Relaxed structures from a DFT study of V on Ga's site in Ga2O3 (C2/m); octahedral Ga site

They can include metastable forms, forms that only their symmetry keeps from distorting, and reference structures, such as a clean host or a free molecule. Many lattices were held, and may come from another functional.

A supercell with the defect (35 Ga, 54 O and 1 V atoms, charge +2), relaxed in r2SCAN:
90
Lattice="0 9.1397 0 7.5287 4.5699 -5.651 -10.8849 0 -5.6579" pbc="T T T"
O -3.647 6.1 -9.935
O -3.638 9.14 -9.931
O -3.647 12.18 -9.936
Ga -2.699 4.57 -9.612
Ga -2.649 7.619 -9.637
Ga -2.648 10.661 -9.637
O -5.917 4.57 -9.128
O 0.276 5.955 -9.087
O -5.923 7.621 -9.1
O 0.219 9.14 -9.133
O -5.923 10.66 -9.1
O 0.274 12.324 -9.087
O -2.169 4.57 -7.853
O -2.142 7.601 -7.866
O -2.142 10.678 -7.866
Ga -5.425 4.57 -7.371
Ga -5.437 7.629 -7.333
Ga 0.657 9.14 -7.339
Ga -5.436 10.651 -7.333
Ga 0.708 6.093 -7.195
Ga 0.71 12.187 -7.193
O 1.671 7.622 -7.075
O 1.673 10.658 -7.076
O -4.458 3.042 -7.024
O 1.698 4.57 -7.038
O -4.459 6.099 -7.024
O -4.432 9.139 -7.014
Ga -8.67 1.536 -6.732
Ga -2.548 3.047 -6.69
Ga -8.679 4.569 -6.747
Ga 3.625 4.57 -6.692
Ga -2.548 6.093 -6.69
Ga -8.671 7.603 -6.731
Ga 3.597 7.621 -6.7
Ga -2.515 9.139 -6.716
Ga 3.598 10.658 -6.701
O -6.778 4.569 -6.057
O -6.773 1.471 -5.978
O -0.668 3.051 -5.98
O 5.496 4.57 -6.016
O -0.668 6.087 -5.98
O 5.487 7.616 -6.009
O -6.773 7.669 -5.976
O -0.649 9.14 -6.004
O 5.487 10.664 -6.009
O -8.806 3.011 -5.284
O -2.728 4.569 -5.283
O -8.806 6.128 -5.284
O 3.424 6.097 -5.313
O -2.714 7.624 -5.298
O 3.424 9.14 -5.304
O -2.715 10.653 -5.298
O 3.424 12.183 -5.313
O -8.77 9.14 -5.207
Ga -6.933 3.099 -4.697
Ga -6.932 6.04 -4.698
Ga -0.839 4.57 -4.552
Ga 5.319 6.103 -4.616
Ga -0.815 7.623 -4.58
Ga 5.322 9.14 -4.609
Ga -0.815 10.656 -4.581
Ga 5.319 12.178 -4.617
V -6.973 9.139 -4.49
O -5.076 3.031 -4.275
O 1.093 4.569 -4.273
O -5.075 6.108 -4.275
O 1.102 7.614 -4.276
O -5.118 9.14 -4.303
O 1.101 10.664 -4.277
Ga -4.026 1.541 -3.995
Ga 2.1 3.048 -3.989
Ga -4.069 4.569 -3.983
Ga 2.1 6.091 -3.989
Ga -4.025 7.598 -3.995
Ga 2.098 9.139 -3.984
O -1.181 3.037 -3.422
O -1.181 6.104 -3.422
O -1.175 9.14 -3.432
O -3.606 1.514 -2.223
O 2.592 3.045 -2.211
O -3.596 4.569 -2.215
O 2.592 6.094 -2.21
O -3.606 7.625 -2.223
O 2.564 9.139 -2.186
Ga -0.687 9.141 -1.66
Ga -0.693 3.043 -1.65
Ga -0.692 6.098 -1.649
O 0.316 1.521 -1.354
O 0.31 4.57 -1.363
O 0.315 7.621 -1.353

A supercell with the defect (63 Ga, 96 O and 1 V atoms, charge +2), relaxed in r2SCAN:
160
Lattice="0 -12.1863 0 10.8849 0 5.6579 -2.7817 -6.0931 11.3065" pbc="T T T"
O -0.291 -10.658 1.367
O -0.285 -7.619 1.371
O -0.285 -4.568 1.37
O -0.292 -1.528 1.367
Ga 0.652 -12.187 1.703
Ga 0.702 -9.136 1.676
Ga 0.704 -6.093 1.668
Ga 0.702 -3.05 1.676
O 3.636 -10.803 2.223
O 3.568 -7.635 2.197
O 3.568 -4.552 2.197
O 3.635 -1.385 2.225
O 1.207 -9.155 3.444
O 1.19 -6.092 3.444
O 1.207 -3.03 3.444
O 1.199 -12.186 3.451
Ga 4.027 -7.61 3.983
Ga 4.028 -4.576 3.983
Ga 4.072 -10.662 4.109
Ga 4.073 -1.524 4.11
O 5.038 -9.136 4.238
O 5.039 -3.051 4.238
O 5.061 -12.186 4.265
O 5.031 -6.093 4.261
Ga 0.799 -13.709 4.617
Ga 6.981 -12.187 4.626
Ga 0.799 -10.662 4.617
Ga 6.962 -9.134 4.61
Ga 0.82 -7.618 4.606
Ga 6.948 -6.093 4.609
Ga 0.82 -4.567 4.606
Ga 6.963 -3.053 4.611
O 2.695 -13.702 5.315
O 8.851 -12.186 5.297
O 2.695 -10.67 5.314
O 8.844 -9.147 5.294
O 2.707 -7.621 5.304
O 8.843 -6.093 5.3
O 2.707 -4.565 5.305
O 8.844 -3.04 5.295
O 0.643 -12.186 6.008
O 6.778 -10.662 6.003
O 0.651 -9.143 6.009
O 6.782 -7.619 6.004
O 0.655 -6.093 6.015
O 6.782 -4.568 6.004
O 0.651 -3.043 6.009
O 6.778 -1.525 6.003
Ga 2.522 -12.186 6.728
Ga 8.672 -10.657 6.705
Ga 2.532 -9.128 6.717
Ga 8.679 -7.614 6.705
Ga 2.541 -6.093 6.702
Ga 8.678 -4.574 6.705
Ga 2.532 -3.058 6.717
Ga 8.672 -1.53 6.706
O -1.692 -13.717 7.033
O 4.449 -12.186 7.016
O -1.692 -10.656 7.033
O 4.449 -9.144 7.021
O 4.448 -6.093 7.04
O 4.449 -3.042 7.021
O -1.675 -7.612 7.053
O -1.675 -4.575 7.053
Ga -0.686 -15.232 7.317
Ga 5.45 -13.707 7.332
Ga -0.708 -12.186 7.304
Ga 5.45 -10.664 7.331
Ga -0.686 -9.141 7.318
Ga 5.448 -7.618 7.318
Ga -0.672 -6.093 7.332
Ga 5.448 -4.568 7.318
O 2.177 -13.715 7.865
O 8.324 -12.187 7.857
O 2.177 -10.658 7.865
O 8.322 -9.138 7.862
O 2.173 -7.61 7.878
O 8.328 -6.094 7.866
O 2.173 -4.577 7.878
O 8.322 -3.049 7.862
O -0.2 -15.228 9.102
O 5.915 -13.709 9.106
O -0.213 -12.186 9.078
O 5.915 -10.663 9.106
O -0.2 -9.144 9.103
O 5.911 -7.621 9.099
O -0.218 -6.093 9.135
O 5.911 -4.565 9.099
Ga 2.673 -13.708 9.628
Ga 8.774 -12.186 9.644
Ga 2.673 -10.664 9.628
Ga 8.786 -9.138 9.643
Ga 2.668 -7.606 9.643
Ga 8.807 -6.093 9.643
Ga 2.668 -4.58 9.643
Ga 8.786 -3.048 9.643
O 9.784 -13.706 9.922
O 3.657 -12.186 9.931
O 9.784 -10.666 9.922
O 9.799 -7.622 9.932
O 9.799 -4.564 9.932
O 3.642 -15.238 9.956
O 3.641 -9.134 9.956
O 3.656 -6.093 9.973
Ga -0.573 -16.735 10.24
Ga -0.579 -13.692 10.229
Ga -0.579 -10.68 10.23
Ga -0.574 -7.637 10.24
Ga 5.584 -6.093 10.247
Ga 5.568 -15.232 10.261
Ga 5.566 -12.186 10.271
Ga 5.568 -9.14 10.261
O 1.317 -13.703 10.929
O 1.317 -10.669 10.929
O 1.328 -16.806 10.994
O 7.451 -15.241 10.959
O 7.445 -12.186 10.962
O 7.451 -9.132 10.959
O 1.328 -7.566 10.994
O 7.463 -6.093 10.954
O -0.706 -15.279 11.688
O 5.385 -13.719 11.673
O -0.735 -12.186 11.655
O 5.385 -10.653 11.673
O -0.707 -9.093 11.688
O 5.391 -7.603 11.667
O 5.391 -4.584 11.667
O -0.669 -6.094 11.764
Ga 1.174 -15.162 12.268
Ga 1.173 -9.211 12.27
Ga 7.279 -13.715 12.368
Ga 1.136 -12.187 12.359
Ga 7.279 -10.659 12.368
Ga 7.302 -7.613 12.358
Ga 7.302 -4.574 12.358
V 1.129 -6.094 12.475
O 3.033 -15.249 12.698
O 3.043 -12.187 12.678
O 3.033 -9.125 12.698
O 2.987 -6.094 12.669
Ga 4.084 -16.739 12.969
Ga 4.048 -13.707 12.977
Ga 4.048 -10.667 12.977
Ga 4.085 -7.635 12.97
O 6.928 -15.245 13.524
O 6.93 -12.187 13.524
O 6.927 -9.129 13.524
O 6.933 -6.094 13.522
O 4.501 -16.769 14.744
O 4.516 -13.713 14.75
O 4.516 -10.66 14.75
O 4.501 -7.605 14.744
Ga 7.406 -15.238 15.299
Ga 7.401 -12.186 15.301
Ga 7.405 -9.135 15.299
Ga 7.41 -6.093 15.295
O 8.412 -16.76 15.61
O 8.404 -13.714 15.593
O 8.404 -10.659 15.593
O 8.412 -7.612 15.61

A supercell with the defect (35 Ga, 54 O and 1 V atoms, charge +2), relaxed in HSE06:
90
Lattice="0 9.1259 0 7.529 4.563 -5.6313 -10.8985 0 -5.6559" pbc="T T T"
O -3.653 6.09 -9.922
O -3.646 9.126 -9.918
O -3.653 12.162 -9.922
Ga -2.718 4.563 -9.591
Ga -2.665 7.608 -9.621
Ga -2.665 10.644 -9.621
O -5.905 4.563 -9.114
O 0.276 5.922 -9.053
O -5.916 7.608 -9.079
O 0.229 9.126 -9.119
O -5.916 10.644 -9.079
O 0.275 12.329 -9.053
O -2.174 7.59 -7.853
O -2.174 10.662 -7.853
O -2.204 4.564 -7.836
Ga -5.421 4.563 -7.363
Ga -5.442 7.618 -7.314
Ga 0.652 9.126 -7.326
Ga -5.441 10.635 -7.314
Ga 0.715 6.083 -7.148
O 1.661 7.612 -7.056
O 1.661 10.64 -7.057
Ga 0.716 12.169 -7.147
O -4.471 3.037 -7.007
O 1.692 4.563 -7.006
O -4.472 6.09 -7.007
O -4.446 9.126 -7.002
Ga -8.678 1.538 -6.733
Ga -2.561 3.041 -6.677
Ga -8.702 4.563 -6.75
Ga 3.628 4.563 -6.68
Ga -2.561 6.086 -6.677
Ga -8.679 7.587 -6.732
Ga 3.595 7.61 -6.685
Ga -2.528 9.126 -6.705
Ga 3.595 10.642 -6.685
O -6.79 4.563 -6.071
O -6.789 1.481 -5.976
O -0.68 3.046 -5.971
O 5.495 4.563 -6.01
O -0.679 6.078 -5.971
O -6.789 7.646 -5.975
O 5.485 7.603 -5.997
O -0.66 9.126 -6.003
O 5.485 10.649 -5.997
O -8.816 3.01 -5.274
O -2.736 4.562 -5.26
O -8.816 6.116 -5.275
O 3.424 6.088 -5.291
O -2.725 7.613 -5.276
O 3.425 9.126 -5.279
O -2.725 10.637 -5.275
O 3.424 12.164 -5.291
O -8.767 9.126 -5.183
Ga -6.939 3.104 -4.717
Ga -6.938 6.022 -4.716
Ga 5.322 6.095 -4.599
Ga -0.823 7.612 -4.565
Ga 5.322 9.126 -4.585
Ga -0.823 10.639 -4.565
Ga 5.322 12.157 -4.599
Ga -0.85 4.563 -4.531
V -7 9.125 -4.456
O -5.09 3.028 -4.273
O 1.089 4.562 -4.269
O -5.089 6.097 -4.273
O 1.1 7.602 -4.273
O -5.14 9.126 -4.306
O 1.1 10.649 -4.273
Ga -4.053 1.536 -3.996
Ga 2.089 3.043 -3.986
Ga -4.089 4.563 -3.98
Ga 2.089 6.081 -3.986
Ga -4.053 7.589 -3.996
Ga 2.086 9.125 -3.979
O -1.165 3.031 -3.407
O -1.165 6.095 -3.407
O -1.155 9.126 -3.419
O -3.635 1.513 -2.229
O 2.571 3.043 -2.212
O -3.621 4.563 -2.217
O 2.571 6.082 -2.212
O -3.634 7.613 -2.229
O 2.544 9.126 -2.182
Ga -0.675 9.126 -1.651
Ga -0.686 3.036 -1.639
Ga -0.686 6.091 -1.639
O 0.305 4.563 -1.357
O 0.318 1.518 -1.344
O 0.318 7.608 -1.345

A supercell with the defect (35 Ga, 54 O and 1 V atoms, charge +2), relaxed in PBEsol:
90
Lattice="0 9.148 0 7.5225 4.574 -5.6366 -10.8866 0 -5.6577" pbc="T T T"
O -3.654 6.105 -9.922
O -3.643 9.148 -9.917
O -3.653 12.191 -9.922
Ga -2.708 4.574 -9.6
Ga -2.659 7.625 -9.622
Ga -2.659 10.671 -9.622
O -5.93 4.575 -9.118
O 0.265 5.957 -9.068
O -5.935 7.629 -9.089
O 0.202 9.149 -9.119
O -5.935 10.67 -9.089
O 0.263 12.339 -9.069
O -2.141 7.607 -7.855
O -2.14 10.688 -7.855
O -2.171 4.575 -7.843
Ga -5.425 4.574 -7.365
Ga -5.44 7.637 -7.324
Ga 0.65 9.148 -7.329
Ga -5.438 10.66 -7.324
Ga 0.706 6.098 -7.175
Ga 0.707 12.199 -7.175
O 1.664 7.63 -7.065
O 1.665 10.667 -7.067
O -4.465 3.045 -7.015
O 1.692 4.574 -7.025
O -4.466 6.105 -7.015
O -4.437 9.148 -7.005
Ga -8.672 1.535 -6.731
Ga -2.555 3.049 -6.685
Ga -8.682 4.573 -6.749
Ga 3.621 4.573 -6.682
Ga -2.555 6.098 -6.685
Ga -8.672 7.611 -6.731
Ga 3.591 7.628 -6.69
Ga -2.52 9.148 -6.71
Ga 3.592 10.667 -6.691
O -6.781 4.574 -6.055
O -6.776 1.468 -5.973
O -0.675 3.054 -5.969
O 5.491 4.574 -6.001
O -0.675 6.091 -5.968
O 5.481 7.623 -5.994
O -6.776 7.679 -5.97
O -0.654 9.148 -5.994
O 5.482 10.673 -5.994
O -8.809 3.012 -5.282
O -2.736 4.573 -5.276
O -8.809 6.136 -5.283
O 3.418 6.103 -5.302
O -2.72 7.631 -5.292
O 3.418 9.148 -5.294
O -2.721 10.664 -5.292
O 3.418 12.193 -5.302
O -8.774 9.149 -5.208
Ga -6.936 3.101 -4.694
Ga -6.936 6.046 -4.695
Ga 5.313 6.109 -4.601
Ga -0.821 7.63 -4.568
Ga 5.316 9.149 -4.592
Ga -0.821 10.666 -4.568
Ga 5.313 12.189 -4.601
Ga -0.847 4.574 -4.539
V -6.978 9.147 -4.484
O -5.081 3.032 -4.27
O 1.088 4.573 -4.264
O -5.08 6.114 -4.27
O 1.097 7.62 -4.269
O -5.123 9.148 -4.299
O 1.097 10.674 -4.27
Ga -4.034 1.541 -3.992
Ga 2.091 3.05 -3.981
Ga -4.079 4.573 -3.979
Ga 2.091 6.096 -3.981
Ga -4.034 7.607 -3.993
Ga 2.088 9.147 -3.977
O -1.192 3.04 -3.415
O -1.192 6.11 -3.414
O -1.186 9.149 -3.425
O -3.603 1.516 -2.223
O 2.596 3.046 -2.206
O -3.592 4.573 -2.215
O 2.596 6.1 -2.206
O -3.603 7.631 -2.224
O 2.568 9.147 -2.183
Ga -0.684 9.148 -1.657
Ga -0.689 3.045 -1.646
Ga -0.689 6.104 -1.646
O 0.314 1.522 -1.353
O 0.308 4.574 -1.36
O 0.314 7.627 -1.353
